First-principles data

Ti2Cu12AlNi (space group Fmm2) | SCAN (remark: doubtful: it includes the strain energy of another functional's geometry) | energy of mixing from TiCu6Al and TiCu6Ni in the Pmm2 structure 2.656 meV/atom
w-BN (space group P6_3mc), C dopant on a N site, 1 out of 36 | GGA-PBE | lattice constant a 2.557 Å | lattice constant c 4.233 Å | mean distance from the doped site to its 4 nearest neighbours 1.583 Å | change in volume per atom 0.397 %
Ta3Nb5N8 (space group P3m1), C substituting for N (site 7 of 8), 4.17% C | GGA-PBEsol (remark: doubtful) | density of states within about 0.4 eV of the Fermi level 0.157 states/eV per atom
(11-20)-oriented TaMoCN surface (space group P3m1), 7.3 Å thick film | GGA-PBE | mean distance to the nearest neighbour 2.093 Å | distance between the film's outermost nuclei 5.759 Å | shortest distance between two atoms 2.031 Å
Sc2InN3 (space group P-3m1), (10-10) surface, 8.4 Å film | GGA-PBEsol | surface energy 2.91 J/m2
(010)-oriented intermetallic TiPtNiAl3 surface (space group Amm2), 5.8 Å thick film | GGA-PBE (remark: doubtful: it includes the strain energy of another functional's geometry) | surface energy 1.75 J/m2
rock-salt TbSe (space group Fm-3m) | GGA-PBEsol | lattice constant a 5.740 Å | density 8.357 g/cm³ | mean distance to the nearest neighbour 2.870 Å | shortest distance between two atoms 2.870 Å; vs expt.: a = 5.741 Å (NaCl type)
demicheleite-(I) (BiSI) (space group Pnma), (010) surface, 4.2 Å film | HSE06@PBE | calculated smallest direct gap 3.028 eV; vs expt.: bulk BiSI (Pnma): smallest direct gap = 1.63 eV (room-temperature photoluminescence peak)
titanium boride TiB (space group Pnma), (001) facet, 11.3 Å thick film | GGA-PBE | density of states within about 0.2 eV of the Fermi level 0.693 states/eV per atom
2H-SiC (space group P6_3mc), neutral interstitial Li atom, C-rich case, periodic cell with 36 atoms | PET-OMat-S (machine-learned potential) | defect formation energy 1.53 eV
ordered Hg0.5Zn0.5Te (space group R3m), Ga dopant on a Zn site, 1 out of 7 | r2SCAN+D4 | substitution energy 1.13 eV
ordered WSe0.5Te1.5 (space group Pm) | optB88-vdW | energy of formation -0.11 eV/atom
Al2GaPAs2 (space group Imm2), (100) surface, 4.0 Å film | GGA-PBE | ionization energy 5.53 eV
sodium tin arsenide NaSn2As2 (space group R-3m), Pb dopant on an As site, 1 out of 14 | LDA (remark: doubtful: it includes the strain energy of another functional's geometry) | substitution energy 0.99 eV
MoSi (space group P213), (001) surface, 9.8 Å film | GGA-PBE | density of states within about 0.2 eV of the Fermi level 0.723 states/eV per atom
cesium rubidium oxide CsRb5O6 (space group Imm2) | GGA-PBEsol | mean distance from Rb to its 6 nearest neighbours 2.832 Å
FeB (space group Pnma), (001) surface, 5.9 Å film | GGA-PBEsol | mean distance to the nearest neighbour 1.888 Å | distance between the film's outermost nuclei 4.888 Å | shortest distance between two atoms 1.676 Å
(001)-oriented B31 RhGe surface, 13.0 Å thick film | GGA-PBE | mean distance to the nearest neighbour 2.473 Å | distance between the film's outermost nuclei 11.72 Å | shortest distance between two atoms 2.452 Å
Hg2AsI (space group R3m) | PET-OMAD-S (machine-learned potential) | shear modulus (Hill average) 6.59 GPa | Young's modulus (Hill average) 18.31 GPa | elastic constant C11 56.84 GPa | elastic constant C12 34.80 GPa | elastic constant C13 10.84 GPa | elastic constant C33 36.18 GPa
SnSb2Te4 (space group R-3m) | LDA (VWN) (remark: doubtful: the gap is so narrow that the bands may be crossed or inverted) | calculated band gap 0.09 eV
yttrium aluminum oxide YAlO3 (space group R-3c), (11-20) facet, 10.6 Å thick film | RPBE | ionization energy 6.25 eV
bismuth manganese iron oxide Bi2MnFeO6 (space group R3) | GGA-PBEsol | calculated band gap 0.00 eV
Si5C3Ge2 (space group P3m1), neutral missing C atom (site 2 of 3), cell size N_atoms = 30 | GGA-PBE | mean outward shift of the defect site's first shell of neighbours -0.259 Å | largest shift of a host atom 1.394 Å
PtCu5 (space group C2/m), (100) surface, 12.9 Å film | GGA-PBE | work function 4.89 eV
GeBi2Te4 (space group R-3m), two-dimensional structure, 2-layer stack | r²SCAN | electron affinity 4.14 eV
ordered AlP0.5As0.5 (space group P3m1), Zn dopant on an Al site (site 3 of 6), 1 out of 24 | GGA-PBE (remark: doubtful: the moment doesn't fit the electron count, so bands are partly filled on this k-mesh) | net spin moment of the cell 0.556 μB | largest spin moment on one atom 0.051 μB
HgSiCSe, neutral Si-on-Se antisite defect in a sheet, 36-atom simulation cell, biaxially strained in-plane by +1.5% | revPBE+D3(BJ) (remark: doubtful) | work function 4.23 eV
TiTaSi4 (space group F222) | WC | density of states within about 0.4 eV of the Fermi level 0.275 states/eV per atom
Sn2GeSi3N8 (space group Pm), neutral missing Si atom (site 2 of 3), cell size N_atoms = 28 | GGA-PBE | mean outward shift of the defect site's first shell of neighbours 0.095 Å | largest shift of a host atom 0.284 Å
Al5P4As (space group R3m) | LDA | volume 20.6 Å³/atom
BiSb3Te6 (space group Cm), neutral Bi-on-Sb antisite (site 2 of 3), 30-atom cell | LDA | density of states within about 0.4 eV of the Fermi level 0.172 states/eV per atom
Sn2GeSeTe2 (space group P3m1), (11-20) surface, 6.4 Å film | LDA (remark: doubtful: it includes the strain energy of another functional's geometry) | surface energy 0.54 J/m2